First-principles data

Formula  Space group  System  Functional  Remark  Top optical phonon [cm⁻¹]  measured
hexagonal Ta<sub>4</sub>ZnAlN<sub>2</sub>  P-6m2  -  PBEsol  without LO-TO splitting  611  -
tetragonal TaCuGeSi  P4/nmm  -  SevenNet-l3i5 (machine-learned potential)  without LO-TO splitting  317  -
orthorhombic ScPdCu  Cmcm  -  PET-OMat-S (machine-learned potential)  without LO-TO splitting  234  -
GdCuO2  P63/mmc  -1% biaxial strain in the (0001) plane  HSE06  without LO-TO splitting  724  -
orthorhombic Sn<sub>2</sub>Se<sub>3</sub>S  Fmm2  at the lattice parameters of Pb<sub>2</sub>Se<sub>3</sub>S  PBEsol  without LO-TO splitting  336  -
orthorhombic ZnSnO<sub>3</sub>  Amm2  -  r2SCAN  without LO-TO splitting  747  -
Sc2TiCu3  Cmmm  -  MACE-MPA-0 (machine-learned potential)  without LO-TO splitting  189  -
TaCrC  P3m1  -  MACE-MPA-0 (machine-learned potential)  without LO-TO splitting  505  -
BeZn2Te3  P3m1  at 2 GPa  HSEsol  without LO-TO splitting  497  -
ilmenite-type MgGeO<sub>3</sub>  -  -  PBEsol  without LO-TO splitting  685  highest zone-centre phonon = 719 cm⁻¹ (powder, 293 K, Raman spectroscopy)
rhombohedral Hf<sub>2</sub>Cr<sub>3</sub>Mn  R-3m  +1.2% [11-20] uniaxial strain  PET-OMat-S (machine-learned potential)  without LO-TO splitting  342  -
orthorhombic Ba<sub>2</sub>Zn<sub>4</sub>Bi<sub>3</sub>P  C222  +1.5% (001) biaxial strain  PBEsol  without LO-TO splitting  198  -